DFT results

Formula & Space group & System & Theory & Remark & Result & measured \\
\hline
Hf4NiAl & I422, no. 97 & - & r²SCAN+rVV10 & - & cell volume per atom 18.7 Å^3/atom & - \\
Pt4Pd3Si & I4/mmm & - & PBEsol & - & DOS near E_F (about ±0.2 eV) 1.000 states/eV per atom; Voigt–Reuss–Hill shear modulus 57.47 GPa; VRH Young's modulus 159.9 GPa; elastic constant C11 283.3 GPa; elastic constant C12 235.4 GPa; elastic constant C13 216.9 GPa & - \\
ordered Sn0.4Si0.6 & Cm, no. 8 & - & PBEsol & without LO-TO splitting & highest-frequency Γ mode without LO–TO splitting 466 cm^-1 & - \\
In2Ga3BAs6 & Pmm2, no. 25 & - & HISS & - & calculated E_g (direct) 1.043 eV & - \\
Bi2Ti4O11 & C2/m, no. 12 & +2% biaxial strain in the (001) plane & r²SCAN+SOC & - & cell volume per atom 12.5 Å^3/atom & unstrained Bi2Ti4O11 (C2/m): volume 12.24 Å³/atom (diffraction) \\
CaIr3B & Pm-3m, no. 221 & - & r2SCAN & - & DOS near E_F (about ±0.2 eV) 0.362 states/eV per atom & - \\
NaHS & I4/m, no. 87 & +2.4% biaxial strain in the (001) plane, other dimensions held & evGW0@r²SCAN & - & calculated E_g (direct) 5.394 eV & - \\
Rb4RuO4 & C2/m, no. 12 & +1.12% shear strain between [100] and [010] & r2SCAN & - & frequency of the lowest Γ-point optical mode (negative values denote imaginary frequencies) 74.13 cm^-1 & - \\
MoNi6In & P4/mmm, no. 123 & - & BEEF-vdW & - & cell volume per atom 12.7 Å^3/atom & - \\
CsLiCdF6 & P312 & - & LDA & - & formation energy -2.14 eV atom⁻¹ & - \\
In4BiP3 & P-43m, no. 215 & - & PET-OMAD-S (machine-learned potential) & - & polycrystalline transverse sound velocity 2.036 km/s; elastic-constant Debye temperature T_D 223.0 K & - \\
PdNb2S4TeSe & Cm & - & rVV10 & - & formation energy -0.81 eV atom⁻¹ & - \\
Ag2Cu3 & R-3m, no. 166 & - & PBEsol & without LO-TO splitting & highest-frequency Γ mode without LO–TO splitting 301 cm^-1 & - \\
KAsTe2 & R3m, no. 160 & - & r2SCAN & - & formation energy -0.47 eV atom⁻¹ & - \\
Li8Po3Te & Pm-3m, no. 221 & - & PBEsol & - & bulk modulus B 25 GPa & - \\
Hf2ZrSiO8 & I-42m, no. 121 & - & PBEsol & without LO-TO splitting & highest-frequency Γ mode without LO–TO splitting 837 cm^-1 & - \\
In3Al2SbS6 & C2/m, no. 12 & - & r2SCAN & - & frequency of the lowest Γ-point optical mode (negative values denote imaginary frequencies) -49.03 cm^-1 & - \\
SrCu2O3 & Pmmn, no. 59 & -1.5% uniaxial strain along [001] & HSE12s & - & DOS near E_F (about ±0.4 eV) 0.240 states/eV per atom; strain energy per atom 1.053 meV per atom; uniaxial stress (tension positive) -1.680 GPa & - \\
Ca2GeO4 & Fddd, no. 70 & - & HSE06 & - & calculated electronic band gap 5.40 eV & - \\
WRuAl & I4mm & - & TM & - & cell volume per atom 14.2 Å^3/atom & - \\
BaLaZnIn3 & P3m1 & - & HSE12 & - & bulk modulus B 38 GPa & - \\
TaGeAs & I4mm & - & LDA & - & bulk modulus B 165 GPa & - \\
MgGeO3 & C2/m, no. 12 & - & PET-OMAD-S (machine-learned potential) & without LO-TO splitting & highest-frequency Γ mode without LO–TO splitting 826 cm^-1 & MgGeO3 (R-3): highest zone-centre phonon 722 cm⁻¹ (powder, Raman and infrared spectroscopy) \\
Ga3PAs2 & Pmm2, no. 25 & - & r2SCAN & without LO-TO splitting & highest-frequency Γ mode without LO–TO splitting 366 cm^-1 & - \\
Al5P2As3 & C2 & - & PBEsol & - & formation energy -0.49 eV atom⁻¹ & - \\
FeRhCu4 & Amm2, no. 38 & - & LDA & doubtful: it includes the strain energy of another functional's geometry & formation energy 0.12 eV atom⁻¹ & - \\
Cd2HgSeTe2 & Cm, no. 8 & +2.25% shear strain between [001] and [010] & HSE06 & - & mean distance to the closest neighbouring atom 2.724 Å; minimum first-shell coordination distance d_min of Te 2.816 Å; maximum first-shell bond length around tellurium 2.846 Å & - \\
Ag2GeS2Te & Cmc21 & +1.5% shear strain between [010] and [001] & PET-MAD-S 1.6 (machine-learned potential) & without LO-TO splitting & highest-frequency Γ mode without LO–TO splitting 377 cm^-1 & - \\
Ba2OBrI & C2/m & - & r2SCAN & doubtful & hole effective mass m_h* harmonically averaged over directions 6.017 mₑ & - \\
r-BN & - & at 4.5 GPa & r²SCAN+rVV10 & - & cell volume per atom 8.1 Å^3/atom & BN (F-43m) at ambient pressure: volume 5.91 Å³/atom (diffraction) \\
Ti3Si & Pm-3m, no. 221 & - & AM05 & doubtful & mean magnitude of the group velocity on the Fermi surface 2.156 10⁵ m/s & - \\
TaTiMo2 & Cmmm, no. 65 & on the lattice of TaWMo2 & r2SCAN & - & bulk resistivity at room temperature 21.0 uOhm cm & - \\